Computed values

SnFe3 [P6_3/mmc] / DFT-PBEsol / DOS within ~0.4 eV of EF: 0.749 states/eV per atom / spin polarization near EF: -22.05 % / highest spin moment of any atom: 2.207 μB [experimental value: ordered moment 2.2 μB (for Fe, saturation magnetisation)]
SnNbHfS6 [P3m1], neutral Hf vacancy defect (Vac(Hf)), 36-atom cell / PBE+D3(BJ) / DOS within ~0.4 eV of EF: 0.487 states/eV per atom
Al2NbTi4C3 [R3m] / WC / DOS within ~0.4 eV of EF: 0.349 states/eV per atom
Pd6TeSe5 [R32] / AM05 / DOS within ~0.4 eV of EF: 0.541 states/eV per atom
AuMnSn [F-43m], neutral Sn-on-Mn antisite, 24-atom cell / BLYP / DOS within ~0.4 eV of EF: 0.337 states/eV per atom / spin polarization near EF: 13.53 % / net μ_spin per cell: 27.83 μB / highest spin moment of any atom: 3.875 μB
CoCu5 [P-3m1], Pd substituting for Cu (site 1 of 3), 5% Pd / DFT (LDA) / DOS within ~0.4 eV of EF: 0.580 states/eV per atom / spin polarization near EF: -37.77 % / net μ_spin per cell: 5.575 μB / highest spin moment of any atom: 1.357 μB
ScTiC2 [R-3m] / PW91+SOC / DOS within ~0.4 eV of EF: 0.424 states/eV per atom
ordered Ta0.8Nb0.2N [P-6m2] / DFT-PBEsol (remark: doubtful: the average over energy may be far from the value at the Fermi level itself, and can even change the other way) / DOS within ~0.4 eV of EF: 0.075 states/eV per atom
ordered Ga0.25Al0.75As [P-3m1], Si-for-Al substitution (Si(Al)) (site 2 of 2), 1 in 12 / DFT (r2SCAN) / DOS within ~0.4 eV of EF: 0.258 states/eV per atom
TaCr2 [P63/mmc] / DFT-PBE / DOS within ~0.4 eV of EF: 0.963 states/eV per atom
SnSi5 [P-3m1], Al substituting for Si (site 4 of 5), 1 in 30 / DFT (LDA) / DOS within ~0.4 eV of EF: 0.095 states/eV per atom
pyrite-type Bi2Pt [Pa-3], Ag-for-Pt substitution (Ag(Pt)), 25% Ag / PBEsol+SOC / DOS within ~0.4 eV of EF: 0.435 states/eV per atom
TiHfCN [P4/mmm], neutral Ti vacancy, 32-atom cell / DFT-PBEsol / DOS within ~0.4 eV of EF: 0.231 states/eV per atom
rock-salt HfN, neutral C in an interstitial position (C(i)), 32-atom cell / optB86b-vdW / DOS within ~0.4 eV of EF: 0.272 states/eV per atom
RuTiGe [P4/nmm], Si-for-Ge substitution (Si(Ge)), 1 in 8 / vdW-DF-cx / DOS within ~0.4 eV of EF: 0.566 states/eV per atom
NbMoN2 [P-6m2], C substituting for N (next to 3 Mo and 3 Nb), 25% C / DFT (r2SCAN) / DOS within ~0.4 eV of EF: 0.256 states/eV per atom
NbTiO4 [I-4m2] / MS2 (remark: doubtful) / DOS within ~0.4 eV of EF: 0.344 states/eV per atom / spin polarization near EF: 65.72 %
Cu3AuMg2 [R-3m], under -0.75% of biaxial strain in the (0001) plane ({111} on the underlying cubic axes) / DFT-PBE / DOS within ~0.4 eV of EF: 0.385 states/eV per atom
TiCoNiSi6 [Cm], Ag substituting for Ni, 1 in 4 / DFT (r2SCAN) / DOS within ~0.4 eV of EF: 0.269 states/eV per atom
Co2RuTa [P4/mmm], neutral Co vacancy defect (Vac(Co)), 32-atom cell / DFT-PBEsol / DOS within ~0.4 eV of EF: 1.119 states/eV per atom
NbTa2C3 [P-3m1], neutral Nb vacancy defect (Vac(Nb)), 24-atom cell / WC / DOS within ~0.4 eV of EF: 0.283 states/eV per atom
Au3Sc [P6_3/mmc], neutral Au vacancy defect (Vac(Au)), 24-atom cell / AM05 / DOS within ~0.4 eV of EF: 0.530 states/eV per atom
CoTiSi [P-62m], As-for-Si substitution (As(Si)) (next to 6 Co and 3 Ti), 16.7% As / LAK / DOS within ~0.4 eV of EF: 0.653 states/eV per atom
Ni9Pt2Mn [P2/m] / DFT (r2SCAN) / DOS within ~0.4 eV of EF: 0.947 states/eV per atom / spin polarization near EF: -60.56 % / highest spin moment of any atom: 3.551 μB